First-principles data

Compound & Symmetry & Case & Method & Remark & Result & observed \\
\hline
SnCaSrO4 & Pmc2_1 & - & HISS & - & electron effective mass 0.39 electron masses & - \\
Cu2Y2Te & P-6m2 & - & PET-OMat-S (machine-learned potential) & without LO-TO splitting & highest zone-center phonon 226 cm⁻¹ & - \\
NbCuO3 & C2/m & -2% equibiaxial strain in (001) & MACE-MPA-0+D3(BJ) (machine-learned potential) & - & energy relative to the unstrained cell 3.791 meV/atom; mean in-plane stress, positive in tension -2.294 GPa & - \\
ZnMg4S4Te & I-4 & - & OFR2 & - & electron effective mass 0.23 electron masses & - \\
Al3InP3As & Amm2 & at 0.5 GPa & r²SCAN & - & lowest optical phonon at the zone centre (negative if imaginary) 61.90 cm⁻¹; mean lattice thermal conductivity at 300 K 31.88 W/(m K); mean lattice thermal conductivity at 300 K with a single isotope of each element 31.93 W/(m K) & - \\
InZn2Sc3 & P4/mmm & - & GGA-PBEsol & - & phonon-limited resistivity at 300 K 34 μΩ cm & - \\
ordered Hf0.5Ti0.5Se2 & Pmn2_1 & in the unit cell of HfTiS4 & HSE06 & - & density of states within about 0.4 eV of the Fermi level 0.111 states/eV per atom & - \\
C49 TiSi2 & Cmcm & +4.5% uniaxial strain along [001] & r²SCAN & - & lattice constant a 3.481 Å; lattice constant b 13.41 Å; lattice constant c 3.725 Å; density 3.973 g/cm³; mean distance to the nearest neighbour 2.529 Å; shortest distance from Si to its first shell of neighbours 2.415 Å & TiSi2 (Cmcm): a = 3.55, b = 13.49, c = 3.55 Å (film, X-ray diffraction, on the paper's own axes); unstrained TiSi2 (C49, Cmcm): density = 3.9 g/cm³ \\